Calculated properties

compound & space group & system & functional & remark & conduction-band effective mass [mₑ] & lab value \\
\hline
PbMoO$_4$ & I4$_1$/a & under an applied pressure of 16 GPa & HSE & - & 0.88 & - \\
ordered HfGe$_{0.5}$Si$_{0.5}$O$_4$ & I-4 & +0.5% equibiaxial strain in (001) & SCAN & - & 1.40 & - \\
wurtzite ZnS & P6$_3$mc & - & HSE & - & 0.20 & electron mass 0.28 m_e (experimental value quoted from Madelung's 1992 compilation) \\
HfAl$_2$F$_8$ & C2/m & under biaxial strain of +2% in the (010) plane, other dimensions fixed & HSE & doubtful & 5.09 & - \\
Li2SiTe3 & Imm2 & - & MS-B86bl & - & 0.34 & - \\
Na$_5$CuO$_2$Te & P4/mmm & - & HSE & - & 0.53 & - \\
AsOF & P21 & +1% biaxial strain in the (010) plane, other dimensions held & AK13 & - & 1.50 & - \\
Pb2SnZnS4 & Pm & at 4 GPa & MS0 & - & 0.46 & - \\